Computed values

MgCdZnO3 [P3m1] by DFT-PBEsol → cell length a 3.318 Å, unit cell dimension c 8.325 Å, theoretical density 5.232 g/cc, mean nearest-neighbour (NN) spacing 1.998 Å
Te2V2O9 [Fdd2], +1% biaxial strain in the (001) plane by DFT-PBE → cell length a 7.053 Å, lattice constant b 29.34 Å, unit cell dimension c 7.191 Å, theoretical density 4.474 g/cc, mean nearest-neighbour (NN) spacing 1.790 Å, shortest V–X distance (X in the first shell) 1.622 Å [experiment: Te2V2O9 (Fdd2): a = 6.794, b = 28.01, c = 7.218 Å (diffraction, on the paper's own axes)]
HfSiC$_2$ [P6$_3$mc, No. 186], biaxially strained by -0.8% in the (0001) plane by DFT-PBEsol → cell length a 3.315 Å, unit cell dimension c 10.81 Å, theoretical density 7.445 g/cc, mean nearest-neighbour (NN) spacing 1.942 Å, shortest Hf–X distance (X in the first shell) 2.071 Å, d$_{max}$ from Hf to its first coordination shell 2.228 Å
Ga3AlO6 [Cm], at 7.5 GPa by DFT-PBE → cell length a 12.07 Å, lattice constant b 3.001 Å, unit cell dimension c 5.776 Å, theoretical density 5.433 g/cc, mean nearest-neighbour (NN) spacing 1.856 Å, shortest Ga–X distance (X in the first shell) 1.834 Å
YInGa$_2$O$_6$ [P-3m1, No. 164], biaxially strained by -3% in the (0001) plane by DFT-PBEsol → cell length a 3.313 Å, unit cell dimension c 12.20 Å, theoretical density 6.292 g/cc, mean nearest-neighbour (NN) spacing 1.989 Å, shortest Ga–X distance (X in the first shell) 1.913 Å, d$_{max}$ from Ga to its first coordination shell 1.966 Å
W3MoS8 [P-6m2], +2.25% biaxial strain in the (0001) plane by PBE+D3(BJ) → cell length a 3.223 Å, unit cell dimension c 24.05 Å, theoretical density 6.936 g/cc, mean nearest-neighbour (NN) spacing 2.421 Å, shortest Mo–X distance (X in the first shell) 2.416 Å, d$_{max}$ from Mo to its first coordination shell 2.416 Å
SnGeSi$_2$O$_8$ [C2, No. 5], -1% uniaxial deformation along [100] by DFT-PBE → cell length a 7.200 Å, lattice constant b 7.274 Å, unit cell dimension c 7.363 Å, theoretical density 3.234 g/cc, mean nearest-neighbour (NN) spacing 1.684 Å, shortest O–X distance (X in the first shell) 1.647 Å
1T-PdTe$_2$, external pressure of 6 GPa by DFT-r2SCAN → cell length a 3.998 Å, unit cell dimension c 4.985 Å, theoretical density 8.704 g/cc, mean nearest-neighbour (NN) spacing 2.685 Å, shortest Te–X distance (X in the first shell) 2.685 Å, d$_{max}$ from Te to its first coordination shell 2.685 Å [experiment: PdTe2 (Cd(OH)2 (C6) type, P-3m1) at ambient pressure: density = 8.3 g/cm³ (single crystal, X-ray density); PdTe2 (CdI2 type, P-3m1) at ambient pressure: a = 4.04 Å]
Hg$_5$Sn [R32, No. 155], -1.5% uniaxial deformation along [0001] by DFT-PBE → cell length a 5.967 Å, unit cell dimension c 15.69 Å, theoretical density 11.55 g/cc, mean nearest-neighbour (NN) spacing 3.241 Å, shortest Hg–X distance (X in the first shell) 3.238 Å, d$_{max}$ from Hg to its first coordination shell 3.599 Å
TaNBr [Cmmm, No. 65], external pressure of 6 GPa by DFT-PBE → cell length a 6.691 Å, lattice constant b 9.531 Å, unit cell dimension c 3.149 Å, theoretical density 9.090 g/cc, mean nearest-neighbour (NN) spacing 2.221 Å, average first-shell bond length around the Ta site 2.047 Å
ZrW$_2$MoN$_4$ [P3m1, No. 156] by DFT-r2SCAN → cell length a 2.894 Å, unit cell dimension c 11.65 Å, theoretical density 12.00 g/cc, mean nearest-neighbour (NN) spacing 2.183 Å, shortest W–X distance (X in the first shell) 2.161 Å, d$_{max}$ from W to its first coordination shell 2.210 Å
1T-HfSe$_2$ by PBE+D3(BJ) → cell length a 3.713 Å, unit cell dimension c 6.081 Å, theoretical density 7.695 g/cc, mean nearest-neighbour (NN) spacing 2.666 Å [experiment: a = 3.748 Å (CdI2 type), density = 7.46 g/cm³]
SrCuO2 [Cmcm] by DFT-PBE → cell length a 3.658 Å, lattice constant b 16.24 Å, unit cell dimension c 3.988 Å, theoretical density 5.135 g/cc, mean nearest-neighbour (NN) spacing 2.055 Å [experiment: a = 3.577, b = 16.342, c = 3.918 Å (orthorhombic zigzag-chain, single crystal, Cmcm setting, on the paper's own axes), density = 5.32 g/cm³ (single crystal, X-ray density)]
V2Se5 [I4/mmm] by DFT-PBEsol → cell length a 6.386 Å, unit cell dimension c 11.48 Å, theoretical density 3.523 g/cc, mean nearest-neighbour (NN) spacing 2.303 Å, shortest distance between vanadium and a neighbouring atom 2.252 Å
Ta3NbV2N6 [P321], +0.8% biaxial strain in the (0001) plane by DFT-PBEsol → cell length a 5.142 Å, unit cell dimension c 5.594 Å, theoretical density 10.65 g/cc, mean nearest-neighbour (NN) spacing 2.056 Å, shortest V–X distance (X in the first shell) 2.104 Å, d$_{max}$ from V to its first coordination shell 2.115 Å
YNbO$_4$ [P-4m2, No. 115] by DFT-PBE → cell length a 3.592 Å, unit cell dimension c 5.450 Å, theoretical density 5.806 g/cc, mean nearest-neighbour (NN) spacing 2.097 Å [experiment: YNbO4 (C2/c): density = 5.52 g/cm³]
spinel ZnGa$_2$O$_4$ [Fd-3m, No. 227], +2% uniaxial deformation along [111] by DFT-PBEsol → cell length a 8.375 Å, theoretical density 6.082 g/cc, mean nearest-neighbour (NN) spacing 1.984 Å, shortest O–X distance (X in the first shell) 1.974 Å, d$_{max}$ from O to its first coordination shell 2.006 Å, average transverse strain -0.479 % [experiment: unstrained ZnGa2O4 (spinel, Fd-3m): a = 8.37 Å, density = 6.17 g/cm³ (single crystal)]
tetragonal double perovskite Sr$_2$GaSbO$_6$ by DFT-PBEsol → cell length a 5.526 Å, unit cell dimension c 8.008 Å, theoretical density 6.283 g/cc, mean nearest-neighbour (NN) spacing 2.100 Å [experiment: a = 7.88 Å (tetragonal), density = 6.22 g/cm³ (tetragonal)]
K2NaCl3 [P-3m1], +1.5% biaxial strain in the (0001) plane by DFT-PBEsol → cell length a 4.314 Å, unit cell dimension c 10.37 Å, theoretical density 2.063 g/cc, mean nearest-neighbour (NN) spacing 3.001 Å, shortest K–X distance (X in the first shell) 3.099 Å, d$_{max}$ from K to its first coordination shell 3.100 Å
MnO$_2$ [I4/m, No. 87], moments aligned ferromagnetically by DFT-r2SCAN → cell length a 9.725 Å, unit cell dimension c 2.856 Å, theoretical density 4.276 g/cc, mean nearest-neighbour (NN) spacing 1.888 Å [experiment: MnO2 (α (hollandite type), I4/m): a = 9.878, c = 2.865 Å; MnO2 (α, I4/m): density = 4.21 g/cm³]
Nb, external pressure of 9 GPa by DFT-PBEsol → cell length a 3.222 Å, theoretical density 9.222 g/cc, mean nearest-neighbour (NN) spacing 2.791 Å, shortest Nb–X distance (X in the first shell) 2.791 Å, d$_{max}$ from Nb to its first coordination shell 2.791 Å, relative volume variation -4.360 % [experiment: Nb (bc cubic, Im-3m) at ambient pressure: density = 8.57 g/cm³ (293 K); Nb (body-centred cubic, Im-3m) at ambient pressure: a = 3.298 Å]
Rb$_2$Se$_3$ [Cmc2$_1$, No. 36], -0.75% uniaxial deformation along [010] by DFT-PBEsol → cell length a 7.616 Å, lattice constant b 10.90 Å, unit cell dimension c 7.737 Å, theoretical density 4.217 g/cc, mean nearest-neighbour (NN) spacing 2.802 Å, shortest Rb–X distance (X in the first shell) 3.365 Å [experiment: Rb2Se3 (Cmc21): a = 7.856, b = 10.858, c = 7.977 Å (crystal structure determination, on the paper's own axes)]
Cd2SeTe [P3m1] by DFT-PBEsol → cell length a 4.433 Å, unit cell dimension c 7.256 Å, theoretical density 5.800 g/cc, mean nearest-neighbour (NN) spacing 2.675 Å, shortest distance between cadmium and a neighbouring atom 2.630 Å
IrCo$_2$ [P-3m1, No. 164], biaxially strained by -0.8% in the (0001) plane by DFT-PBEsol → cell length a 2.589 Å, unit cell dimension c 12.20 Å, theoretical density 14.55 g/cc, mean nearest-neighbour (NN) spacing 2.466 Å, shortest Ir–X distance (X in the first shell) 2.563 Å, d$_{max}$ from Ir to its first coordination shell 2.738 Å
PrRhCoTl$_4$ [Pnma, No. 62] by DFT-PBE → cell length a 19.10 Å, lattice constant b 4.537 Å, unit cell dimension c 7.345 Å
L10-ordered MnGa, external pressure of 3 GPa by DFT-PBE → cell length a 2.691 Å, unit cell dimension c 3.620 Å, theoretical density 7.897 g/cc, mean nearest-neighbour (NN) spacing 2.626 Å
α-NiS [P6$_3$/mmc, No. 194], -0.75% uniaxial deformation along [1-100] by DFT-PBE → cell length a 3.435 Å, unit cell dimension c 5.197 Å, theoretical density 5.641 g/cc, mean nearest-neighbour (NN) spacing 2.365 Å, shortest Ni–X distance (X in the first shell) 2.365 Å, d$_{max}$ from Ni to its first coordination shell 2.598 Å [experiment: unstrained NiS (NiAs type, P63/mmc): density = 5.5 g/cm³; unstrained NiS (α, NiAs type, P63/mmc): a = 3.439, c = 5.351 Å (298 K)]
LaYCuO4 [Aem2], -2.4% biaxial strain in the (010) plane by DFT-PBE → cell length a 5.475 Å, lattice constant b 5.374 Å, unit cell dimension c 12.35 Å, theoretical density 6.497 g/cc, mean nearest-neighbour (NN) spacing 2.080 Å, shortest La–X distance (X in the first shell) 2.214 Å
YPt2InP [P4/nmm] by DFT-PBEsol → cell length a 4.374 Å, unit cell dimension c 10.00 Å, theoretical density 10.85 g/cc, mean nearest-neighbour (NN) spacing 2.629 Å
Mg$_5$ZnO$_6$ [P-6m2, No. 187] by DFT-r2SCAN → cell length a 3.477 Å, unit cell dimension c 12.62 Å, theoretical density 3.556 g/cc, mean nearest-neighbour (NN) spacing 2.008 Å
wurtzite ZnTe [P63mc] by DFT-PBEsol → cell length a 4.279 Å, unit cell dimension c 7.043 Å, theoretical density 5.739 g/cc, mean nearest-neighbour (NN) spacing 2.626 Å [experiment: a = 4.31, c = 7.09 Å (wurtzite, 298 K); ZnTe (zincblende, F-43m): density = 5.72 g/cm³ (300 K)]
KNbO$_3$ [Pm-3m, No. 221], +2.4% uniaxial deformation along [111] by DFT-PBEsol → cell length a 4.001 Å, theoretical density 4.671 g/cc, mean nearest-neighbour (NN) spacing 2.160 Å, shortest Nb–X distance (X in the first shell) 2.000 Å, d$_{max}$ from Nb to its first coordination shell 2.000 Å, average transverse strain -0.672 % [experiment: unstrained KNbO3 (cubic perovskite, Pm-3m): density = 4.634 g/cm³ (calculated from crystal structure); unstrained KNbO3 (perovskite, Pm-3m): a = 4.01 Å]